| Crystal | Space group | Case | experiment | Functional | Remark | Result |
|---|---|---|---|---|---|---|
| PbSnV2H2 | No. 25 | - | - | DFT (PBE) | - | density of states within about 0.2 eV of the Fermi energy 0.672 states/eV per atom; spin polarisation of the electronic states near the Fermi level 56.87 %; largest local magnetic moment (spin contribution) 2.172 Bohr magnetons |
| Al3Ga3Au2Ir2 | No. 6 | [001] axis strained uniaxially by +1.6% | - | DFT (PBE) | - | density of states within about 0.2 eV of the Fermi energy 0.212 states/eV per atom |
| Co2Si | P63/mmc | at 10 GPa | - | LDA+SOC | - | density of states within about 0.2 eV of the Fermi energy 0.895 states/eV per atom |
| Pt4SiGe3 | No. 6 | - | - | optB88-vdW | - | density of states within about 0.2 eV of the Fermi energy 0.275 states/eV per atom |
| WReS4 | P-6m2 | - | - | PBE+D3(BJ) | - | density of states within about 0.2 eV of the Fermi energy 0.578 states/eV per atom |
| Sn8CuSb | No. 21 | with the lattice vectors of AuSn8Sb | - | DFT (PBE) | doubtful | density of states within about 0.2 eV of the Fermi energy 0.572 states/eV per atom |
| PtTi3Si4 | No. 6 | - | - | DFT-LDA | - | density of states within about 0.2 eV of the Fermi energy 0.640 states/eV per atom |
| AlIn2NAs2 | No. 44 | shear strain of +3.6% between the [001] and [010] directions | - | DFT-LDA | - | density of states within about 0.2 eV of the Fermi energy 0.090 states/eV per atom; total energy per atom referenced to zero strain 3.428 meV atom⁻¹; shear stress σs 1.471 GPa |
| TiHfS2Se2 | - | ultrathin sheet | - | DFT (PBEsol) | doubtful | density of states within about 0.2 eV of the Fermi energy 0.125 states/eV per atom |
| ZrTiSi4 | F222 | +3% uniaxial strain along [001], other dimensions held | - | DFT (PBEsol) | - | density of states within about 0.2 eV of the Fermi energy 0.371 states/eV per atom; total energy per atom referenced to zero strain 15.83 meV atom⁻¹; uniaxial stress σ (positive in tension) 10.53 GPa |
| WC-type NbN | P-6m2 | - | - | LDA+SOC | - | density of states within about 0.2 eV of the Fermi energy 0.120 states/eV per atom |
| AlCd2Pd | No. 6 | - | - | WC | - | density of states within about 0.2 eV of the Fermi energy 0.356 states/eV per atom |
| VWO5 | I4mm | at 5 GPa | - | DFT (PBE) | - | density of states within about 0.2 eV of the Fermi energy 0.305 states/eV per atom |
| delta-WN | No. 187 | - | - | r²SCAN+rVV10 | - | density of states within about 0.2 eV of the Fermi energy 0.480 states/eV per atom; average electron speed at the Fermi level 7.491 10⁵ m/s |
| Pb2FeNbO6 | P4/mmm | +1% biaxial strain in the (100) plane | unstrained PbFe0.5Nb0.5O3 (alloy, rhombohedral perovskite, R3): ordered moment 2.55 μB (polycrystal, for Fe, 4.2 K, neutron diffraction) | DFT (PBE) | - | density of states within about 0.2 eV of the Fermi energy 0.259 states/eV per atom; spin polarisation of the electronic states near the Fermi level -51.66 %; largest local magnetic moment (spin contribution) 3.523 Bohr magnetons; total energy per atom referenced to zero strain 1.784 meV atom⁻¹; avg. in-plane stress (+ = tension) 2.445 GPa |
| RuZrN | No. 31 | - | - | r2SCAN meta-GGA | - | density of states within about 0.2 eV of the Fermi energy 0.492 states/eV per atom |
| TiHfGe2 | No. 65 | - | - | DFT (PBE) | - | density of states within about 0.2 eV of the Fermi energy 0.477 states/eV per atom |
| FeB-type HfSi | - | -3% equibiaxial strain in (001), other strain components zero | - | rev-vdW-DF2 | - | density of states within about 0.2 eV of the Fermi energy 0.232 states/eV per atom |
| GaCuSe2 | No. 123 | - | - | DFT (PBE) | - | density of states within about 0.2 eV of the Fermi energy 0.399 states/eV per atom; average electron speed at the Fermi level 7.558 10⁵ m/s |
| fcc Ir | - | - | shear modulus 209 GPa (fcc), Young's modulus 524 GPa (bulk value), C11 590 GPa (fcc), C12 242 GPa (single crystal, 300 K) | DFT (PBE) | - | density of states within about 0.2 eV of the Fermi energy 0.962 states/eV per atom; average electron speed at the Fermi level 7.589 10⁵ m/s; VRH shear modulus G 223.7 GPa; isotropic Young's modulus in the Voigt–Reuss–Hill (VRH) scheme 552.8 GPa; elastic stiffness coefficient c11 588.2 GPa; elastic stiffness coefficient c12 229.0 GPa |
| NiRuGe2 | No. 11 | +1.2% equibiaxial strain in (001) | - | rSCAN | - | density of states within about 0.2 eV of the Fermi energy 0.356 states/eV per atom; total energy per atom referenced to zero strain 3.472 meV atom⁻¹; avg. in-plane stress (+ = tension) 3.080 GPa |
| ZrTaS4 | No. 10 | - | - | optB86b-vdW | - | density of states within about 0.2 eV of the Fermi energy 0.367 states/eV per atom |
| WNbGeSi3 | No. 8 | - | - | r2SCAN meta-GGA | - | density of states within about 0.2 eV of the Fermi energy 0.242 states/eV per atom |
| WMoCuAl5 | P4/mmm | +3% biaxial strain in the (110) plane, other dimensions held | - | DFT (PBE) | doubtful | density of states within about 0.2 eV of the Fermi energy 0.141 states/eV per atom |